We ran r2SCAN meta-GGA on a random alloy of Ca0.754Sr0.246O in Fm-3m and found that its mean atomic volume is 14.6 Å^3/atom.
We ran r2SCAN meta-GGA on K2SrP4O12 in I-4, no. 82 and found that its mean atomic volume is 14.8 Å^3/atom. In the lab, K2SrP4O12 (I-4) shows a volume of 14.83 Å³/atom (diffraction).
We ran r2SCAN+rVV10 on a randomly mixed alloy of W0.048Zr0.952S2 in P-3m1, no. 164 and found that its mean atomic volume is 22.6 Å^3/atom.
We ran r2SCAN+rVV10 on the Ba-Ag compound Ba2Ag in Pnma, no. 62 and found that its mean atomic volume is 45.2 Å^3/atom.
We ran r2SCAN+rVV10 on Ba2Mn2Sb2O in P63/mmc, no. 194 and found that its mean atomic volume is 27.1 Å^3/atom. Measurements on it find a volume of 27.50 Å³/atom (diffraction).
When a randomly mixed alloy of ZnSnSbAs in I-42d, no. 122 is calculated with r2SCAN+rVV10, the mean atomic volume is 27.9 Å^3/atom.
We ran r2SCAN meta-GGA on the Sc-Mg-Ru compound Sc3MgRu2 in P4/mmm, no. 123 and found that its mean atomic volume is 18.9 Å^3/atom.
We ran r2SCAN meta-GGA on a random alloy of Ir0.746Co0.254 in Fm-3m and found that its mean atomic volume is 13.5 Å^3/atom.
We ran r2SCAN meta-GGA on orthorhombic LaYO3 in Pnma and found that its mean atomic volume is 15.3 Å^3/atom.
When tungsten sulfoselenide in P-6m2, no. 187 is calculated with r2SCAN+rVV10, the mean atomic volume is 19.3 Å^3/atom.
When the magnesium molybdenum sulfide MgMo3S4 in P-1, no. 2 is calculated with r2SCAN meta-GGA, the mean atomic volume is 17.7 Å^3/atom.
We ran r2SCAN+rVV10 on the hafnium tin telluride HfSnTe4 in Cmc21, no. 36 and found that its mean atomic volume is 31.7 Å^3/atom.
When a random alloy of Sr1.333Ba0.667Ti6O13 in C2/m is calculated with r2SCAN+U, the mean atomic volume is 12.5 Å^3/atom.
We ran r2SCAN meta-GGA on a randomly mixed alloy of Cu2Cd0.875Zn0.125GeS4 in Pmn21, no. 31 and found that its mean atomic volume is 19.6 Å^3/atom.
We ran r2SCAN meta-GGA on a randomly mixed alloy of Cu0.5Ag1.5ZnSiS4 in Pc, no. 7 and found that its mean atomic volume is 20.1 Å^3/atom.
When ordered Ba1.5Sr0.5Zn in P4mm, no. 99 is calculated with r2SCAN+rVV10, the mean atomic volume is 41.1 Å^3/atom.
When ScTi5N4 in C2/m is calculated with r2SCAN meta-GGA, the mean atomic volume is 11.7 Å^3/atom.
We ran r2SCAN meta-GGA on a random alloy of Al0.25Hf0.75B2 in P6/mmm and found that its mean atomic volume is 9.6 Å^3/atom.
We ran r2SCAN+rVV10 on a random alloy of PbTe0.886S0.114 in Fm-3m and found that its mean atomic volume is 33.3 Å^3/atom.
When the lanthanum nickel gallium antimonide La2Ni4GaSb3 in P-4m2, no. 115 is calculated with r2SCAN meta-GGA, the mean atomic volume is 19.4 Å^3/atom.
We ran r2SCAN+rVV10 on PdTeSe4 in C2/m, no. 12 and found that its mean atomic volume is 24.2 Å^3/atom.
When a randomly mixed alloy of Sc0.75Y0.25B2 in P6/mmm, no. 191 is calculated with r2SCAN meta-GGA, the mean atomic volume is 10.6 Å^3/atom.
When a randomly mixed alloy of Zr3.75Sc1.25Sn3 in P63/mcm, no. 193 is calculated with r2SCAN meta-GGA, the mean atomic volume is 22.9 Å^3/atom.
When a randomly mixed alloy of Sr1.3Ba0.7CuO3 in Immm, no. 71 is calculated with r2SCAN meta-GGA, the mean atomic volume is 15.4 Å^3/atom.